Simulation summary

cotunnite-type barium iodide
functional: GLLB-SC
theoretical smallest direct gap: 5.670 eV

C15 MgZn₂ (Fd3̄m, #227)
functional: DFT-PBE
volume per atom: 17 Å³/atom
measured: MgZn2 (P63/mmc): volume 16.23 Å³/atom (diffraction)

YGa2N3 (P-3m1)
functional: DFT-PBEsol
theoretical smallest direct gap: 1.341 eV

γ-silicon nitride (Fd3̄m, #227)
functional: DFT (LDA)
theoretical smallest direct gap: 3.321 eV
measured: band gap 5.05 eV